When SnGeO4 [Cmmm] (+1% biaxial strain in the (001) plane) is calculated with PBEsol+D3(BJ) (remark: without LO-TO splitting), the top optical phonon is 761 cm-1.
We ran GFN1-xTB (tight binding) on wurtzite GaAs [P63mc] (+3% biaxial strain in the (0001) plane, other dimensions held) (remark: without LO-TO splitting) and found that its top optical phonon is 198 cm-1. Experimentally, GaAs (P63mc) has a highest zone-centre phonon of 267 cm⁻¹ (nanostructure, Raman scattering at room temperature).
We ran MACE-MPA-0 (machine-learned potential) on Hf1 Nb1 Si6 Ta1 [P2] (remark: without LO-TO splitting) and found that its top optical phonon is 367 cm-1.
We ran PBEsol on NbAs [P-6m2] (remark: without LO-TO splitting) and found that its top optical phonon is 265 cm-1. In experiments on NbAs (body-centred tetragonal, non-centrosymmetric (C4v), I41md), the highest zone-centre phonon is 275 cm⁻¹ (single crystal, 300 K, Raman spectroscopy).